DFT results

PET-OMAD-S+D3(BJ) (machine-learned potential) run on In2GaAsSb2 (Imm2, no. 44), +2.25% [010] uniaxial strain finished: mean atomic volume = 29.4 Å^3/atom
PBE run on TaRuRhCo (Pmmm, no. 47), under 2.5 GPa finished: mean atomic volume = 13.8 Å^3/atom
PET-MAD-S 1.6 (machine-learned potential) run on B2 AuCd, +2.4% isotropic strain within the (001) plane finished: mean atomic volume = 18.9 Å^3/atom [measured: unstrained AuCd (Pm-3m): volume 18.30 Å³/atom (diffraction)]
PBE+D3(BJ) run on GaS (R-3m, no. 166), -2% [1-100] uniaxial strain finished: mean atomic volume = 21.6 Å^3/atom [measured: unstrained GaS (P63/mmc): volume 21.57 Å³/atom (diffraction)]
MACE-MPA-0 (machine-learned potential) run on CdHg2Se2Te (Imm2) finished: mean atomic volume = 26.2 Å^3/atom
PBE run on RbKMg2F6 (P4/mmm), -1.6% biaxial strain in the (001) plane finished: mean atomic volume = 13.7 Å^3/atom
PBEsol run on SrIn2As2 (P63/mmc), -3.6% uniaxial strain along [11-20] finished: mean atomic volume = 27.4 Å^3/atom
PBEsol+U run on Eu2STe (P4/mmm, no. 123) finished: mean atomic volume = 30.4 Å^3/atom
rev-vdW-DF2 run on Mo3VS7Se (P3m1, no. 156), -1% isotropic strain within the (0001) plane finished: mean atomic volume = 17.7 Å^3/atom
r2SCAN run on PbSi4C3Ge2 (P3m1, no. 156) finished: mean atomic volume = 15.1 Å^3/atom
PBE+D3(BJ) run on PtNiO4 (C2/m, no. 12) finished: mean atomic volume = 11.2 Å^3/atom
PBEsol run on Pb2GaVO6 (P4/mmm, no. 123) finished: mean atomic volume = 11.9 Å^3/atom
rev-vdW-DF2 run on double perovskite Sr2AlTaO6 (Fm-3m) finished: mean atomic volume = 11.9 Å^3/atom
PBE run on RuMo4 (I4/mmm), at 4.5 GPa finished: mean atomic volume = 15.4 Å^3/atom
PET-MAD-S 1.6 (machine-learned potential) run on MgAgZn2 (Fm-3m, no. 225) finished: mean atomic volume = 15.9 Å^3/atom
MACE-MPA-0 (machine-learned potential) run on WAl2 (I41/amd, no. 141), under 4 GPa finished: mean atomic volume = 14.6 Å^3/atom
GFN1-xTB (tight binding) run on PbSe (Cmcm, no. 63), under 3 GPa (remark: doubtful: it relaxed to a cell whose proportions differ from the given one's by over 8%) finished: mean atomic volume = 24.7 Å^3/atom [measured: PbSe (Fm-3m) at ambient pressure: volume 28.67 Å³/atom (298 K, diffraction)]
PBEsol run on CaMgHfGe2 (Cmmm, no. 65) finished: mean atomic volume = 20.3 Å^3/atom
PET-OMat-S (machine-learned potential) run on Pt5Ni3 (Cmm2, no. 35) finished: mean atomic volume = 14.0 Å^3/atom
PBEsol run on CsKGe2Cl6 (P4/mmm) finished: mean atomic volume = 27.9 Å^3/atom
LDA run on FeB-type TiSi (Pnma), -2.4% uniaxial strain along [100] finished: mean atomic volume = 14.1 Å^3/atom
WC run on ScCr2 (P63/mmc, no. 194) finished: mean atomic volume = 14.4 Å^3/atom
PBE run on ferroelectric NaNO2 finished: mean atomic volume = 14.0 Å^3/atom [measured: volume 13.92 Å³/atom (diffraction)]
PBEsol run on Pb2ZrNbO6 (P4/mmm), +2% biaxial strain in the (001) plane finished: mean atomic volume = 14.1 Å^3/atom